| Formula | Space group | System | Method | Remark | Result | experiment |
|---|---|---|---|---|---|---|
| Y2RuNiGe4 | Amm2 | - | PBEsol | - | volume per atom 18.1 Å³/atom | - |
| ZnPb₂SSe₂ | Cmc2₁, no. 36 | - | PBEsol | - | volume per atom 26.2 Å³/atom | - |
| SrHfTeO6 | P312 | - | r²SCAN | - | elastic modulus C33 99.20 GPa; elastic modulus C44 40.97 GPa; polycrystalline Poisson's ratio ν (Hill average) 0.294; isotropic aggregate VP 5.130 km/s; transverse wave speed cT in a polycrystalline solid 2.769 km/s; Debye temperature from elastic wave velocities 375.6 K | - |
| GaCuU | P6₃/mmc, no. 194 | - | PBEsol+D3(BJ)-ATM | - | magnetic moment per atom 0.82 Bohr magnetons per atom | - |
| GaMnMoC | P3̄m1, no. 164 | - | PET-OMat-S (machine-learned potential) | - | ΔHf -0.16 eV per atom | - |
| Sn₄CdPbS₆ | P2/m, no. 10 | 4 GPa | optPBE-vdW | - | volume per atom 23.6 Å³/atom | - |
| Co₂FeHf₃ | P4/mmm, no. 123 | - | PBEsol | - | density of states within about 0.2 eV of the Fermi energy 0.868 states/eV per atom; spin polarisation of the electronic states near the Fermi level 8.28 %; maximum atom-resolved spin moment 0.565 μB | - |
| K3AlF6 | I4/m | - | M06-SX | - | calculated direct gap Eg,dir 9.249 eV | - |
| MoFeO₄Cl | P4/nmm, no. 129 | - | rVV10 | - | ΔHf -1.71 eV per atom | - |
| Bi₃In₃Se₇S | R3m, no. 160 | biaxially strained by +0.75% in the (112̄0) plane | r²SCAN | - | density of states within about 0.4 eV of the Fermi energy 0.242 states/eV per atom | - |
| PtCoZr₂Si₂ | C2/m, no. 12 | - | HISS | - | volume per atom 15.3 Å³/atom | - |
| PtPd₄RuSi₃ | Amm2, no. 38 | - | r²SCAN | without LO-TO splitting | ω_max(Γ) 396 1/cm | - |
| MgTl2CdF6 | P4/mmm | - | HSE06 | - | a-axis length 4.311 Å; lattice parameter c 8.525 Å; mass per unit volume 6.911 g cm⁻³; average nearest-neighbour interatomic distance 2.250 Å; shortest F–X distance (X in the first shell) 1.936 Å; d_max from F to its first coordination shell 2.156 Å | - |
| C₁₈H₄F₄N₄S₄ | P1̄, no. 2 | - | HSE06+D3 | - | a-axis length 4.084 Å; b-axis length 6.651 Å; lattice parameter c 16.25 Å; mass per unit volume 1.869 g cm⁻³; average nearest-neighbour interatomic distance 1.318 Å; shortest H–X distance (X in the first shell) 1.081 Å | a = 3.855, b = 6.64, c = 16.61 Å (single crystal, single-crystal X-ray diffraction, on the paper's own axes) |
| OsU₂C₂ | I4/mmm, no. 139 | - | LDA | without LO-TO splitting | ω_max(Γ) 647 1/cm | - |
| As₄GeS₈ | F4̄3m, no. 216 | - | vdW-DF3-opt2 | - | ΔHf -0.25 eV per atom | - |